hexagonal sodium phosphide [#194], silicon-on-phosphorus substitution, 1/6 substitution by SevenNet-l3i5 (machine-learned potential) → ΔE_sub 2.00 eV
CdGeN2 [P3m1], (11-20) surface, 9.8 Å film by PW91 → CBM depth below vacuum 4.72 eV
cubic intermetallic CoCu2 [#225], (3 1 1) surface plane, 6.6 Å thick layer by PBEsol → ⟨d_NN⟩ 2.366 angstrom, film thickness (nucleus to nucleus) 4.858 angstrom, minimum nearest-neighbour distance 2.323 angstrom
tetragonal O4SiSn [#109] by PBEsol → mean atomic volume 10.0 Å³/atom
β-silicon nitride, (0001) surface plane, 5.9 Å thick layer by r2SCAN → calculated E_g (direct) 2.683 eV; vs experimental value: bulk Si3N4 (c (cubic), Fd-3m): band gap 4.8 eV
rhombohedral antimony trisulfide [#166] by rev-vdW-DF2 → unit-cell edge length a 3.911 angstrom, lattice constant c 27.53 angstrom
Ge3PbSe6Sn2, nanosheet by HSE06 (remark: doubtful: it includes the strain energy of another functional's geometry) → mixing energy relative to isostructural SnGeSe2 and PbGeSe2 sheets -0.375 meV atom⁻¹
S2Se4Zr3, nanosheet by PBEsol → CBM depth below vacuum 5.25 eV
GeMo2Si, slab cut parallel to the (100) plane, ~10 Å thick, outermost Mo replaced by W by PBE → E_vac − E_F 4.36 eV
rhombohedral bismuth telluride [#166], nanosheet, layer count 2 by HSE06@PBE → ionization potential 5.08 eV; vs experimental value: Bi2Te3 (R-3m): ionisation energy 5.3 eV (photoemission threshold)
rhombohedral C2SiTa [#160], (11-20) surface plane, 9.6 Å thick layer by PBE → density of states within about 0.2 eV of the Fermi energy 0.241 states/eV per atom
monoclinic As2GaIn3Sb2 [#8], (0 1 0) surface plane, 4.4 Å thick layer by HSE06 → calculated E_g (direct) 2.154 eV
orthorhombic hafnium zinc nitride Hf3ZnN [#63], oxygen-on-nitrogen substitution, 1/6 substitution by r2SCAN → unit-cell edge length a 3.321 angstrom, lattice constant b 11.19 angstrom, lattice constant c 8.764 angstrom, avg. dopant–NN distance (6 neighbors) 2.272 angstrom, per-atom volume change ΔV/V_0 -0.137 %
rhombohedral scandium tantalum carbide ScTaC2 [#166] by PET-OMat-S (machine-learned potential) → arithmetic mean of the Voigt and Reuss shear moduli 172.0 GPa, aggregate Young's modulus Y (VRH) 413.3 GPa, c11 471.2 GPa, c12 113.7 GPa, c13 120.6 GPa, c33 426.8 GPa
tetragonal S2Se2TeZn5 [#119], (1 0 0) surface plane, 8.1 Å thick layer by PBE → ionization potential 5.27 eV
NaLi2Sc3N3Cl3 [Cm], (010) surface, 15.0 Å film by r2SCAN → ionization potential 5.07 eV
orthorhombic cobalt nickel silicide CoNiSi2 [#26], (0 1 0) surface plane, 17.3 Å thick layer by LDA (remark: doubtful: it includes the strain energy of another functional's geometry) → specific surface energy 3.65 J m⁻²
Zn3STe2 [P3m1] by PBEsol → unit-cell edge length a 4.125 angstrom, lattice constant c 20.33 angstrom
HfTi2N3 [P-3m1], (10-10) surface, 10.6 Å film by PBEsol → E_vac − E_F 4.09 eV
Fe2P-type GePd2 by PBEsol → ΔE_f -0.58 eV/atom
cubic cadmium telluride [#216], (1 1 0) surface plane, 13.6 Å thick layer by revPBE+D3 → CBM depth below vacuum 3.64 eV; vs experimental value: CdTe (F-43m): electron affinity 4.28 eV
fcc platinum, (0 0 1) surface plane, 3.9 Å thick layer by r2SCAN+SOC → E_vac − E_F 5.81 eV; vs experimental value: Pt (fcc (A1), Fm-3m): work function 5.3 eV (thermionic)
cubic intermetallic NaZn13 [#226], neutral zinc vacancy (12-fold site), 28-atom supercell, Zn-rich conditions by PBEsol → formation energy E_f 0.33 eV
rhombohedral lanthanum cobaltite, (11-20) surface plane, 8.1 Å thick layer by r2SCAN → CBM depth below vacuum 4.94 eV